Computed values

According to HSE06+D3, Cu3SbTe4 (space group I-42m) has a mean atomic volume of 26.5 Å³ per atom. When Ga2S3 (Cc) is measured, the volume is 21.34 Å³/atom (294 K, diffraction). At the r²SCAN level, monoclinic Ga2S3 (space group Cc) shows a mean atomic volume of 21.8 Å³ per atom. According to r²SCAN, CdZr3N4 (space group I4/mmm) has a mean atomic volume of 12.4 Å³ per atom. In experiments on CsAu3Ga2 (Pnma), the volume is 22.58 Å³/atom (293 K, diffraction). At the r²SCAN level, CsAu3Ga2 (space group Pnma, #62) shows a mean atomic volume of 22.9 Å³ per atom. At the r2SCAN+rVV10 level, Sc3MgIn (space group Cmcm, #63) shows a mean atomic volume of 22.8 Å³ per atom. According to r²SCAN, CaGe4O9 (space group C2) has a mean atomic volume of 12.1 Å³ per atom. According to r2SCAN+rVV10, BiGaS3 (space group P21/c, #14) has a mean atomic volume of 25.1 Å³ per atom. At the r²SCAN level, Mg2Mn3O7 (space group P-1, #2) shows a mean atomic volume of 10.6 Å³ per atom. According to r²SCAN, FeGaAl (space group I4mm, #107) has a mean atomic volume of 12.9 Å³ per atom. According to r2SCAN+rVV10, Bi3InTe4 (space group R-3m, #166) has a mean atomic volume of 33.5 Å³ per atom. Measurements on BaCeO3 (R-3c) find a volume of 17.32 Å³/atom (diffraction). At the HSE06+D3 level, rhombohedral barium cerate (space group R-3c, #167) shows a mean atomic volume of 16.5 Å³ per atom. At the r²SCAN level, Na2AsS3 (space group C2/m, #12) shows a mean atomic volume of 23.8 Å³ per atom. At the r²SCAN level, BaGe3 (space group P63/mmc) shows a mean atomic volume of 26.1 Å³ per atom. At the r2SCAN+rVV10 level, MgZnSeS (space group Pna21, #33) shows a mean atomic volume of 22.5 Å³ per atom. At the HSE06 level, ZnGa2GeN4 (space group I-42m, #121) shows a mean atomic volume of 11.3 Å³ per atom. According to r2SCAN+rVV10, InCrO3 (space group R3c, #161) has a mean atomic volume of 10.9 Å³ per atom.